Computed values

When ZnBi2S4 (P-3m1) is calculated with PBEsol+D3(BJ), the CBM effective mass is 0.76 m₀.
We ran rev-vdW-DF2 on Ge2AlTaO6 (R-3) (R-3 configuration, 0% heteroatomic pairs) and found that its density is 5.894 g/cc, its mean nearest-neighbor separation is 1.996 Å, its cell length a is 5.107 Å and its unit-cell edge length c is 33.62 Å.
We ran rev-vdW-DF2 on Hf3Br2Cl4 (P3m1) ((0001) biaxial strain, ε = -1.5%) and found that its volume is 21.6 A^3/atom.
When Sr2RhZn (Amm2) is calculated with SevenNet-l3i5 (machine-learned potential), the lowest ω_opt(Γ) (< 0 if imaginary) is 66.27 1/cm.
When alpha-cristobalite AlPO4 is calculated with r²SCAN, the volume is 14.7 A^3/atom. In experiments on AlPO4 (P3221), the volume is 12.88 Å³/atom (298 K, diffraction).
When AgCuHgSnTe4 (I-4) (+1.5% uniaxial strain parallel to [100]) is calculated with r²SCAN, the strain energy is 0.607 meV atom⁻¹ and the σ_uniaxial (tensile > 0) is 0.435 GPa.
When TiAsSe4 (P2/m) (on the lattice of TiAsS4) is calculated with HSE06+D3(BJ), the density of states within about 0.2 eV of the Fermi energy is 0.282 states/eV per atom.
We ran GGA-PBEsol on CaB2O3F2 (P31m) (on the lattice of SrB2O3F2) and found that its orientationally averaged effective hole mass (harmonic average) is 1.746 m₀, its C11 is 189.6 GPa, its C12 is 56.56 GPa, its C13 is -10.58 GPa and its C33 is 96.52 GPa.
We ran HSE06 on Mg5BeSSe5 (R3) and found that its E_form is -1.34 eV/atom.
We ran PET-MAD-S 1.6 (machine-learned potential) on Al2F3 (C2/m) and found that its volume is 17.5 A^3/atom.
When Al3O (P6322) is calculated with GGA-PBEsol, the density of states within about 0.2 eV of the Fermi energy is 0.295 states/eV per atom.
We ran HSE06 on Zr2Ag2Ga3Sn (Fmmm) and found that its density of states within about 0.2 eV of the Fermi energy is 0.296 states/eV per atom.